According to vdW-DF-C09, NiCoZr2 [Amm2, #38] (uniaxial strain ∥ [001]: -2%) has an average DOS within approximately ±0.2 eV of the Fermi level of 0.847 states/eV per atom and a mean Fermi speed of 3.061 10⁵ m/s.
At the rVV10 level, Sr2CdZnO2S2 [P3m1] shows a θ_D from the mean sound velocity of 300.5 K.
At the r²SCAN level, ThS [Fm-3m] shows a length of lattice vector a of 5.724 Å, a volumetric mass density of 9.353 g/cm3 and a mean nearest-neighbor separation of 2.862 Å. In the lab, it shows a = 5.685 Å (NaCl type, 298 K) and a density of 9.56 g/cm³ (given as specific gravity).
At the B3PW91 level, ordered Si0.125Ge0.875 [P-4m2, #115] (under 6 GPa) shows a calculated lowest direct bandgap of 1.457 eV.
At the r²SCAN level, TaTi4Si5 [P4/mmm, #123] (lattice parameters set to Ti4TaAl5 values) shows an optical reflectance for 589 nm light of 64.51 %, a refractive index at 589 nm of 2.321, an imaginary part of the refractive index at 589 nm of 3.890, a refractive index at 193 nm of 1.533 and an imaginary part of the refractive index at 193 nm of 2.822.
At the MACE-MPA-0 (machine-learned potential) level, AuMn3W2 [P6_3/mmc, #194] shows a lowest q = 0 optical phonon frequency ν_opt (minus sign if imaginary) of 42.12 cm-1.
According to r²SCAN, Co2Sc2Ge3 [Cmcm, #63] has a volume of 15.5 A^3/atom.
According to LDA, C5H8Te3 [C2/c, #15] (under 6 GPa) has an electron band mass of 0.26 m_e.
At the PBEsol level, ordered In0.8Ga0.2As [I-4, #82] shows a volume of 27.0 A^3/atom.
According to r²SCAN, Rh5Pt [P-62m] (on the lattice of Pd5Pt) has an average DOS within approximately ±0.2 eV of the Fermi level of 1.899 states/eV per atom, a G_Hill of 75.55 GPa, a Young's modulus (Voigt–Reuss–Hill average) of 200.0 GPa, an elastic modulus C11 of 361.5 GPa, an elastic modulus C12 of 117.1 GPa and an elastic modulus C13 of 122.6 GPa.
At the HSE06 level, Sr3Hf2Se7 [I4/mmm] shows a calculated lowest direct bandgap of 1.322 eV.
At the PBEsol level, anti-CdCl2-type cesium oxide [R-3m, #166] shows a volume of 33.8 A^3/atom. When it is measured, the volume is 33.10 Å³/atom (diffraction).
According to HISS, PtCo2La6 [P-31m, #162] has an average DOS within approximately ±0.2 eV of the Fermi level of 0.635 states/eV per atom.
At the SCAN+rVV10 level, MnAg3 [Pm-3m] (remark: not the ground state) shows a calculated bandgap of 0.00 eV.
According to HSE06, PtCo2GeSi2 [Amm2] has a calculated bandgap of 0.00 eV.
According to optB88-vdW, C6H8N2 [P2_1/c, #14] (under 3 GPa) has a calculated lowest direct bandgap of 2.460 eV.
According to MACE-MPA-0 (machine-learned potential), chromium nitride [I4/mmm, #139] (uniaxial strain ∥ [100]: -2%) has an energy relative to the unstrained structure of 0.532 meV per atom and a σ (uniaxial, tension positive) of -1.277 GPa.
According to PBEsol, Al2BiLaO6 [P-3m1, #164] has a volume of 13.1 A^3/atom.
According to SCAN+rVV10, Ga2Mn2Y [I4/mmm, #139] (remark: not the ground state) has an average DOS within approximately ±0.2 eV of the Fermi level of 0.677 states/eV per atom, a spin polarisation of the electronic states near the Fermi level of -15.57 % and a maximum atom-resolved spin moment of 3.761 μB.
At the PET-MAD-S 1.6 (machine-learned potential) level, PbSi4C4Sn [Cm, #8] shows a lowest q = 0 optical phonon frequency ν_opt (minus sign if imaginary) of 54.69 cm-1.
At the N12 level, BaLuAgS2Te [Cmcm] (remark: doubtful: it includes the strain energy of another functional's geometry) shows a formation energy from the elements of -1.29 eV per atom.
According to MS-B86bl, Fe2CrSi3 [Cmmm, #65] has a volume of 13.6 A^3/atom.
According to TASK, PtSnWS6 [P3m1, #156] (lattice parameters set to VSnPtS6 values) has an average DOS within approximately ±0.2 eV of the Fermi level of 0.165 states/eV per atom.
At the MACE-MPA-0 (machine-learned potential) level, Ga2CoIr2FeZr2 [P-4m2, #115] (remark: without LO-TO splitting) shows a highest optical phonon frequency at Γ of 224 cm-1.
At the PBEsol+D3(BJ) level, Zn3HgSe4 [Fmm2] (Amm2 order) shows a m_h* (harmonic average over directions) of 0.147 m_e.
At the PET-OMat-S (machine-learned potential) level, LiPt4Ni2Pd2 [Imm2] shows a volume of 14.1 A^3/atom.
According to r²SCAN, Al5Sb3Se3 [Pmm2] (+0.8% uniaxial strain along [010]) has a m_h* (harmonic average over directions) of 0.286 m_e, an energy relative to the unstrained structure of 0.414 meV per atom and a σ (uniaxial, tension positive) of 0.588 GPa.
At the HSE06 level, CoNaCs2C6N6 [Fm-3m, #225] (under biaxial strain of +1.2% in the (001) plane) shows a volumetric mass density of 2.494 g/cm3, a mean nearest-neighbor separation of 1.627 Å, a shortest Cs–X distance (X in the first shell) of 3.898 Å, a longest Cs–neighbour distance in the first coordination sphere of 4.013 Å and a relative change in the (001) interplanar spacing of -0.437 %.
According to HSE06, ordered Mg0.25Zn0.75Ni [P4/mmm, #123] (lattice parameters set to MgPd4Zn3 values) has an average DOS within approximately ±0.2 eV of the Fermi level of 0.239 states/eV per atom, a G_Hill of 38.34 GPa, a Young's modulus (Voigt–Reuss–Hill average) of 92.27 GPa, an elastic modulus C11 of 99.00 GPa, an elastic modulus C12 of 20.15 GPa and an elastic modulus C13 of 36.93 GPa.
At the r²SCAN level, MnMoTaV [P4_2/mmc, #131] (remark: doubtful: a missing or small moment may come from starting with too little spin, or none) shows a volume of 14.4 A^3/atom.
At the r²SCAN level, Mo4Pt5Pd [P4/mmm] shows an average DOS within approximately ±0.2 eV of the Fermi level of 0.833 states/eV per atom.
According to PBEsol, stannite Cu2ZnSiTe4 [I-42m] (+1.5% uniaxial strain along [110]) has an energy relative to the unstrained structure of 1.067 meV per atom and a σ (uniaxial, tension positive) of 1.019 GPa.